DFT results

Crystal, Symmetry, Case, Method, Remark, Result, experiment
Co2K4Rb2O5, P42/mnm, -, PBE+U, -, formation energy from the elements -1.43 eV/atom, -
PbO, -, atomically thin sheet, GGA-PBE, -, ionization potential (IP) 4.59 eV, -
AgK5Te3, P-62m, at 2 GPa, GGA-PBEsol, -, cell volume per atom 36.0 A^3/atom, -
quartz-type AlAsO4, -, -, LAK, doubtful: it includes the strain energy of another functional's geometry, formation energy from the elements -2.26 eV/atom, formation enthalpy -1431.1 kJ/mol (298.15 K)
ordered Sn0.5Si0.125Ge0.375, Cm, -, r²SCAN, -, cell volume per atom 28.5 A^3/atom, -
ordered Ga0.5Al0.5N, R-3m, -1% biaxial strain in the (0001) plane, PBE0@PBE, -, calculated lowest direct bandgap 5.113 eV, -
Al2RuLa3O9, P4/mmm, -, MACE-MPA-0 (machine-learned potential), -, minimum optical phonon frequency ω_min at the Γ point (imaginary modes negative) 37.14 1/cm, -
HfNF, F-43m, -, rSCAN, -, bulk elastic modulus 238 GPa, -
Co2MoHfSi2, Pmn21, -, r²SCAN+rVV10, -, cell volume per atom 13.1 A^3/atom, -
Mo2S2SeTe, P3m1, "+1% biaxial strain in the (0001) plane, other dimensions held", PBE0, -, calculated lowest direct bandgap 2.155 eV, -
WS2, Pnma, -, MACE-MPA-0 (machine-learned potential), -, formation energy from the elements -0.34 eV/atom, "WS2 (hexagonal, P63/mmc): formation enthalpy -0.8962 eV/atom (298 K)"
Ni2TiSrAs2, R3m, -, PET-OMat-S (machine-learned potential), without LO-TO splitting, highest Γ-point phonon frequency 304 1/cm, -
ordered Hf0.5Zr0.5O2, P21/m, -, GGA-PBE, -, calculated lowest direct bandgap 4.359 eV, -
Ge2SiN4, Cc, +3.38% shear strain between [010] and [001], PET-OMat-S (machine-learned potential), -, E(ε) − E(0) 3.884 meV atom⁻¹; shear stress σ_s 3.328 GPa, -
ZrGeSi2N4O2, P1, -, MACE-MPA-0 (machine-learned potential), without LO-TO splitting, highest Γ-point phonon frequency 887 1/cm, -
Al8EuSr, Cmmm, -3% biaxial strain in the (001) plane, GGA-PBE, -, magnetization M 0.69 μ_B/atom, -
α-cristobalite SiO2, P41212, "+2.4% uniaxial strain along [100], other dimensions held", GGA-PBEsol, -, m_e* 0.55 m_e, "SiO2 (amorphous): electron mass 0.5 m_e (film, tunnelling effective mass, thermally grown thin oxide, Fowler-Nordheim tunnelling)"
thortveitite-type Mn2P2O7, C2/m, -, GGA-PBE, -, cell length a 6.741 Å; lattice parameter b 8.682 Å; unit-cell parameter c 4.608 Å; ρ 3.590 g/cm^3; average nearest-neighbor distance 1.661 Å; lattice parameter β (conventional cell) 103.2 deg, "a = 6.62, b = 8.578, c = 4.538 Å (powder, 296 K, X-ray diffraction, on the paper's own axes), density 3.71 g/cm³ (monoclinic, 298 K)"
Pb2SnMg2S5, R3m, -, PET-MAD-S 1.6 (machine-learned potential), -, minimum optical phonon frequency ω_min at the Γ point (imaginary modes negative) 35.54 1/cm, -
Ru3LuB2, P6/mmm, -1.5% biaxial strain in the (0001) plane, PET-OMat-S (machine-learned potential), -, E(ε) − E(0) 7.463 meV atom⁻¹; direction-averaged in-plane stress σ_ip (positive for tension) -6.280 GPa, -
SnCdSiGeO7, P1, +1% biaxial strain in the (001) plane, GGA-PBE, -, cell volume per atom 13.0 A^3/atom, -
WRuIr2O8, Pmmm, -3% biaxial strain in the (001) plane, SevenNet-l3i5 (machine-learned potential), -, cell volume per atom 10.8 A^3/atom, -
ordered Sc0.5In0.5N, P4/mmm, +3.6% uniaxial strain along [110], GGA-PBE, -, E(ε) − E(0) 9.867 meV atom⁻¹; uniaxial normal stress (compression negative) 6.998 GPa, -
VTiO4, I-4m2, at 8 GPa, LDA, -, magnetization M 0.14 μ_B/atom, -